{"compound": "BaHOCl", "space_group": "P6_3mc, No. 186", "method": "MACE-MPA-0 (machine-learned potential)", "cell volume per atom [Å³ per atom]": 23}
{"compound": "MgK2ZnH2F4", "space_group": "I4/mmm, No. 139", "method": "r2SCAN meta-GGA", "cell volume per atom [Å³ per atom]": 13}
{"compound": "LiRhF4", "space_group": "Cmmm, No. 65", "system": "+1.2% uniaxial strain along [010]", "method": "r2SCAN meta-GGA", "cell volume per atom [Å³ per atom]": 11}
{"compound": "Li2In", "space_group": "Cmcm, No. 63", "method": "HSE06 hybrid DFT", "cell volume per atom [Å³ per atom]": 19}
{"compound": "Ru3CN2", "space_group": "Amm2, No. 38", "method": "HSE06 hybrid DFT", "cell volume per atom [Å³ per atom]": 11}
{"compound": "BaCuZnIn", "space_group": "R3m, No. 160", "method": "SevenNet-0 (machine-learned potential)", "cell volume per atom [Å³ per atom]": 27}
{"compound": "BaHgO2", "space_group": "P6_3/mmc, No. 194", "method": "vdW-DF2", "cell volume per atom [Å³ per atom]": 26, "experimental value": "BaHgO2 (P6322): volume 20.59 Å³/atom (diffraction)"}
{"compound": "LaAsS2", "space_group": "Cm, No. 8", "method": "r2SCAN meta-GGA", "cell volume per atom [Å³ per atom]": 31}